With r2SCAN+U, we obtain for Fe1 Ni2 O24 P6 Ti3 [R3, no. 146] an enthalpy of formation of -2.53 eV/atom.
Calculations on Se2 Si1 [P2₁/c, no. 14] with r2SCAN+rVV10 yield an enthalpy of formation of -0.50 eV/atom. Experimentally, Se2 Si1 (Ibam) has a formation enthalpy of -180 kJ/mol (298 K, thermochemical tables).